Calculated properties

We ran DFT-HSE06 on Na3TlF6 [P21/c] and found that its calculated min. direct gap is 5.56 eV.
When NaSbP2S6 [P21] is calculated with DFT-HSE06, the calculated min. direct gap is 3.10 eV.
When double perovskite Ca<sub>3</sub>TeO<sub>6</sub> is calculated with DFT-HSE06, the calculated min. direct gap is 5.83 eV.
When Na<sub>2</sub>Sn<sub>2</sub>S<sub>5</sub> [C2/c] is calculated with r²SCAN+rVV10, the calculated min. direct gap is 2.12 eV.
When CuBS<sub>2</sub> [I-42d] is calculated with DFT-HSE06, the calculated min. direct gap is 2.74 eV. Measurements on it find a band gap of 3.61 eV (powder, UV-Vis diffuse reflectance).
We ran DFT-r2SCAN on AgZn<sub>2</sub>GaS<sub>4</sub> [I-42m] and found that its calculated min. direct gap is 2.04 eV.
When Ca<sub>2</sub>Ge [Pnma] is calculated with DFT-HSE06, the calculated min. direct gap is 0.74 eV and the calculated energy gap including spin-orbit interaction is 0.73 eV.
When NaTl2InF6 [Fm-3m] is calculated with DFT-HSE06, the calculated min. direct gap is 5.49 eV.
When ordered Cd<sub>0.5</sub>Zn<sub>0.5</sub>Te [P-4m2] is calculated with r²SCAN+rVV10, the calculated min. direct gap is 1.38 eV.
We ran DFT-HSE06 on Ba2MgSeO6 [Fm-3m] and found that its calculated min. direct gap is 2.65 eV.
When Ti<sub>2</sub>VO<sub>4</sub> [Fdd2] is calculated with r²SCANh, the calculated min. direct gap is 0.87 eV, the density is 4.81 g/cm3 and the formation energy with respect to competing phases is 36 meV per atom.
We ran r²SCAN+rVV10 on CdSnSbP [Cc] and found that its calculated min. direct gap is 0.30 eV.
We ran DFT-HSE06 on Ca<sub>2</sub>NdNbO<sub>6</sub> [Pc] (remark: 4f levels left out) and found that its calculated min. direct gap is 5.38 eV.
When HfSi2O6 [C2/c] is calculated with DFT-HSE06, the calculated min. direct gap is 7.52 eV.
We ran DFT-HSE06 on Li2CdSiS4 [Pmn21] and found that its calculated min. direct gap is 3.90 eV. As measured, it has a band gap of 3.76 eV.
We ran DFT-HSE06 on La3N2Cl3 [Cmcm] and found that its calculated min. direct gap is 2.73 eV and its calculated energy gap including spin-orbit interaction is 2.25 eV.
We ran DFT-HSE06 on ScCl3 [C2/m] and found that its calculated min. direct gap is 5.07 eV.
When Ag<sub>2</sub>HgSiSe<sub>4</sub> [I-42m] is calculated with DFT-HSE06, the calculated min. direct gap is 0.99 eV, the density is 6.07 g/cm3 and the formation energy with respect to competing phases is 5 meV per atom.
When α-RbN3 [I4/mcm] is calculated with DFT-HSE06, the calculated min. direct gap is 5.54 eV.
We ran DFT-HSE06 on SrGeTeO6 [P312] and found that its calculated min. direct gap is 5.32 eV.
When Mg<sub>2</sub>CdTeSe<sub>2</sub> [Cmc2<sub>1</sub>] is calculated with HSEsol, the calculated min. direct gap is 2.74 eV, the calculated energy gap including spin-orbit interaction is 2.55 eV, the density is 4.33 g/cm3 and the formation energy with respect to competing phases is 60 meV per atom.
We ran r²SCANh on brownmillerite Sr<sub>2</sub>In<sub>2</sub>O<sub>5</sub> [Ima2] and found that its calculated min. direct gap is 2.22 eV, its density is 5.78 g/cm3 and its formation energy with respect to competing phases is 45 meV per atom.
When Sc2TeS2 [Immm] is calculated with DFT-HSE06, the calculated min. direct gap is 2.13 eV.
When HgBeS<sub>2</sub> [I-42d] is calculated with DFT-HSE06, the calculated min. direct gap is 2.49 eV.
We ran DFT-r2SCAN on HfWO<sub>4</sub> [P-1] and found that its calculated min. direct gap is 1.03 eV.
When TlAuS2 [P4/mbm] is calculated with DFT-HSE06, the calculated min. direct gap is 1.43 eV, the density is 7.47 g/cm3 and the formation energy with respect to competing phases is 45 meV per atom.
We ran DFT-HSE06 on TlGaTe<sub>2</sub> [I4/mcm] and found that its calculated min. direct gap is 0.90 eV and its calculated energy gap including spin-orbit interaction is 0.70 eV. Experiment gives TlGaTe2 (I4/mcm) a band gap of 0.84 eV (thermal gap from electrical transport).
When NaBC [P6<sub>3</sub>/mmc] is calculated with DFT-HSE06, the calculated min. direct gap is 1.97 eV.
When mullite-type Al<sub>5</sub>O<sub>6</sub>(BO<sub>3</sub>) is calculated with DFT-HSE06, the calculated min. direct gap is 6.82 eV.
When ordered Mg<sub>0.5</sub>Cd<sub>0.5</sub>O [I4<sub>1</sub>/amd] is calculated with DFT-HSE06, the calculated min. direct gap is 3.49 eV and the calculated energy gap including spin-orbit interaction is 2.03 eV.
We ran DFT-HSE06 on AgGa<sub>3</sub>As<sub>2</sub>Se<sub>2</sub> [P-4m2] and found that its calculated min. direct gap is 1.00 eV and its calculated energy gap including spin-orbit interaction is 0.91 eV.
We ran DFT-HSE06 on TiV<sub>3</sub>O<sub>9</sub> [Cc] and found that its calculated min. direct gap is 1.84 eV, its density is 2.83 g/cm3 and its formation energy with respect to competing phases is 39 meV per atom.